First-principles data

crystal & symmetry & system & method & remark & result & lab value \\
\hline
CsNa$_2$I$_3$ & P$\bar{3}$m1 & - & DFT-PBEsol & - & mean atomic volume 39.3 Å^3/atom & - \\
mercury scandium selenide HgSc2Se4 & #111 & - & DFT-PBEsol & - & mean atomic volume 28.3 Å^3/atom & - \\
CuZnIn & F-43m & on the lattice of PtZnIn & PET-OMAD-S (machine-learned potential) & without LO-TO splitting & maximum zone-center phonon frequency (no LO-TO splitting) 149 cm-1 & - \\
TaAu & P4/mmm & 3 + 3 superlattice & rMS-RPBEl & - & mean atomic volume 17.4 Å^3/atom & - \\
HgZnPb$_2$Bi$_4$ & I$\bar{4}$ & - & DFT-HSE06 & - & calculated band gap E$_g$ 0.00 eV & - \\
BaIr$_2$Sb$_2$ & I4/mmm & - & SCAN+rVV10 & - & mean atomic volume 24.1 Å^3/atom & - \\
SrCu2In2 & I4/mmm & - & r²SCAN+rVV10 & - & mean density of states in a window of roughly ±0.2 eV centred on E$_F$ 0.465 states/eV per atom & - \\
YInGe$_2$O$_7$ & C2 & - & r²SCAN+rVV10+SOC & - & mean atomic volume 13.3 Å^3/atom & - \\
Sc$_2$InAlN$_4$ & P3m1 & - & DFT-r2SCAN & - & mean atomic volume 13.6 Å^3/atom & - \\
NaBiOTe & P4/nmm & - & DFT-HSE06 & - & mean atomic volume 22.3 Å^3/atom & - \\
tI16-B$_2$CO & - & - & DFT (LDA) & - & mean atomic volume 6.2 Å^3/atom & - \\
Ca$_2$LiO$_2$Br & R$\bar{3}$m & - & r²SCAN+D4 & - & static relative permittivity 7.6 & - \\
SrAgO$_2$ & P4/mmm & - & DFT-r2SCAN & - & mean atomic volume 14.8 Å^3/atom & - \\
AlBNAs & Pmm2 & - & DFT-PBEsol & - & mean density of states in a window of roughly ±0.2 eV centred on E$_F$ 0.200 states/eV per atom; average Fermi velocity 8.091 10⁵ m/s; Voigt–Reuss–Hill shear modulus 64.19 GPa; polycrystalline Young's modulus (Hill) 167.0 GPa; VRH Poisson's ratio 0.301; longitudinal wave velocity of the polycrystalline aggregate 7.205 km/s & - \\
Hf$_2$MoPt & Fm$\bar{3}$m & - & r²SCAN+D3(BJ) & - & mean atomic volume 17.6 Å^3/atom & - \\
Rb$_6$Au$_4$BrCl & I4/mmm & - & DFT-r2SCAN & - & formation energy from the elements -0.91 eV per atom & - \\
L10 PdCu & P4/mmm & - & DFT-r2SCAN & - & mean atomic volume 13.2 Å^3/atom & PdCu (Pm-3m): volume 13.34 Å³/atom (diffraction) \\
BaPtZn & P63/mmc & +2% uniaxial strain along [11-20] & DFT-r2SCAN & - & unit-cell parameter a 4.417 Å; c lattice constant 9.151 Å; crystallographic density D$_x$ 8.414 g/cm³; mean nearest-neighbour (NN) spacing 2.835 Å; smallest first-neighbour distance of platinum 2.564 Å; distance from platinum to the furthest atom in its first coordination sphere 2.574 Å & - \\
Ga$_6$AlAs$_7$ & R3m & - & DFT-HSE06 & - & calculated band gap E$_g$ 1.48 eV & - \\
Al$_7$P$_6$Sb & R3m & - & SevenNet-l3i5 (machine-learned potential) & - & Voigt–Reuss–Hill shear modulus 36.04 GPa; polycrystalline Young's modulus (Hill) 93.07 GPa; elastic modulus C$_{11}$ 130.5 GPa; elastic modulus C$_{12}$ 49.93 GPa; elastic modulus C$_{13}$ 42.49 GPa; elastic modulus C$_{33}$ 137.9 GPa & - \\
Ca$_3$Hf$_2$O$_7$ & I4/mmm & - & DFT (LDA) & - & calculated E$_g$^dir 3.798 eV & - \\
Y$_2$S$_2$Se & R$\bar{3}$m & - & r²SCAN+D3(BJ) & - & highest zone-center phonon frequency of the computed cell 302.4 cm-1 & - \\
InBr$_2$I & P6$_3$/mmc & - & DFT-r2SCAN & doubtful & unit-cell parameter a 5.088 Å; c lattice constant 17.06 Å & - \\
MgZrRu$_4$ & F$\bar{4}$3m & - & DFT-HSE06 & - & mean atomic volume 15.7 Å^3/atom & - \\
Fr$_2$KScBr$_2$Cl$_4$ & I4/mmm & - & PET-MAD-S 1.6 (machine-learned potential) & - & K$_0$ 18 GPa & - \\
LaBiO3 & R-3 & at 2 GPa & DFT-r2SCAN & - & static relative permittivity 27.1 & - \\
Sr$_2$Ta$_2$O$_7$ (strontium pyrotantalate) & Cmcm & at 20 GPa & DFT-HSE06 & - & calculated E$_g$^dir 4.068 eV & Sr2Ta2O7 (Cmcm) at ambient pressure: band gap 4.6 eV \\
ZnIn2 & Cmmm & - & HISS & - & calculated band gap E$_g$ 0.00 eV & - \\
Pd$_4$Ni & Immm & on the lattice of Rh4Ni & DFT-r2SCAN & - & mean density of states in a window of roughly ±0.2 eV centred on E$_F$ 1.066 states/eV per atom; spin polarisation in the vicinity of the Fermi level -66.21 %; maximum spin magnetic moment on a single atom 1.083 μB & - \\
BaCaSnBi & Pmmm & - & r²SCAN+SOC & - & mean density of states in a window of roughly ±0.2 eV centred on E$_F$ 0.505 states/eV per atom; average Fermi velocity 7.160 10⁵ m/s & - \\
LiO (lithium peroxide) & C2/m & - & PBE0-1/3 & - & calculated E$_g$^dir 6.854 eV & LiO (P63/mmc): optical gap 3.0 eV (powder, 295 K, UV/Vis diffuse reflectance) \\
Cu$_2$CdSnSSe$_3$ & Cm & - & PET-OMAD-S (machine-learned potential) & - & K$_0$ 62 GPa & - \\